DFT results

* trigonal HgBr₂ (mercuric bromide) [P3m1]: rev-vdW-DF2 calculated band gap 1.45 eV [measured: HgBr2 (Cmc21): band gap = 3.5 eV (end member of Hg(Br,I)2 series)]
* Cd2Mg5Te7 [R3m]: DFT-PBEsol lowest optical phonon at the zone centre (negative if imaginary) 16.54 cm⁻¹, mean electronic relative permittivity 6.378, long-wavelength refractive index (mean over directions) 2.526
* rhombohedral GaIn₄As₂Sb₃ [R3m]: PET-OMat-S (machine-learned potential) elastic constant C44 18.85 GPa, Poisson's ratio (Hill average) 0.284, Vickers hardness (empirical estimate) 3.129 GPa, longitudinal speed of sound in a polycrystal 3.586 km/s, transverse speed of sound in a polycrystal 1.970 km/s, elastic Debye temperature 204.9 K
* W2B [I4/mcm], +3% uniaxial strain along [100]: r2SCAN+SOC density of states within about 0.2 eV of the Fermi level 0.518 states/eV per atom, energy relative to the unstrained cell 14.11 meV/atom, uniaxial stress, positive in tension 12.09 GPa
* monoclinic AgCoTe₄ [P2/m], at p = 0.5 GPa: DFT-HSE06 density of states within about 0.2 eV of the Fermi level 0.279 states/eV per atom
* orthorhombic AgW₅ [Cmmm], under biaxial strain of -1% in the (001) plane: DFT-r2SCAN calculated band gap 0.00 eV
* rhombohedral Sn₆AuNi₅ [R-3], at p = 12 GPa: DFT-r2SCAN (remark: without LO-TO splitting) highest zone-center phonon frequency 298 cm⁻¹
* tetragonal Mo₂Zr₅ [I4/mmm]: LAK density of states within about 0.2 eV of the Fermi level 1.428 states/eV per atom
* tetragonal Sc₃LuS₄F₄ [I4mm]: DFT-r2SCAN mean electron effective mass 0.49 electron masses
* wurtzite-kesterite copper zinc silicon sulfide: DFT-PBEsol (remark: without LO-TO splitting) highest zone-center phonon frequency 504 cm⁻¹
* hexagonal AuIn₂Ni₃ [P6/mmm]: DFT-r2SCAN resistivity at 300 K 13.2 μΩ cm
* rhombohedral Al₃Ga₄PAs₆ [R3m], [0001] axis strained uniaxially by +3%: DFT-PBEsol (remark: without LO-TO splitting) highest zone-center phonon frequency 398 cm⁻¹
* trigonal Pt₂ZrSe₃Te₃ [P3m1]: r2SCAN+D3(BJ) calculated band gap 0.00 eV
* cubic PtV [Pm-3m]: MEAM (force field) volume 13.8 Å³ per atom [measured: PtV (P4/mmm): volume = 14.08 Å³/atom (diffraction)]
* trigonal Ta₂BaS₆ [P-31m]: DFT-r2SCAN (remark: without LO-TO splitting) highest zone-center phonon frequency 397 cm⁻¹
* Ba2GaVO6 [Fm-3m]: G0W0+BSE binding energy of the lowest direct exciton 0.779 eV
* orthorhombic CuBa₂O₃ [Immm], under biaxial strain of +1.5% in the (001) plane: DFT-HSE06 density of states within about 0.2 eV of the Fermi level 0.089 states/eV per atom, energy relative to the unstrained cell 3.168 meV/atom, mean in-plane stress, positive in tension 1.964 GPa
* cubic Ga₄P₃Sb [P-43m]: PET-MAD-S 1.6 (machine-learned potential) mean lattice thermal conductivity at 300 K 34.76 W/(m K), mean lattice thermal conductivity at 300 K with a single isotope of each element 36.15 W/(m K)
* tetragonal PdHf₃ [P4/mmm]: LAK volume 20.9 Å³ per atom
* rhombohedral TeO₃ (tellurium trioxide) [R-3c]: DFT-r2SCAN shear modulus (Hill average) 117.5 GPa, Young's modulus (Hill average) 263.0 GPa, elastic constant C11 235.1 GPa, elastic constant C12 -19.59 GPa, elastic constant C13 93.56 GPa, elastic constant C33 302.0 GPa
* Mg5InGa [P4/mmm]: SCAN+rVV10 (remark: doubtful: the k-mesh, or the interpolation on it, may be too coarse) density of states within about 0.2 eV of the Fermi level 0.308 states/eV per atom
* SrYAu2Zn2 [P-3m1]: PET-OMat-S (machine-learned potential) (remark: without LO-TO splitting) highest zone-center phonon frequency 166 cm⁻¹
* rhombohedral HfCaSb₂ [R3m], fixed CaTiSb₂ cell: LAK density of states within about 0.2 eV of the Fermi level 0.229 states/eV per atom, mean Fermi velocity 6.332 10⁵ m/s
* tetragonal GaSrN [P4/nmm]: optB88-vdW bulk modulus 61 GPa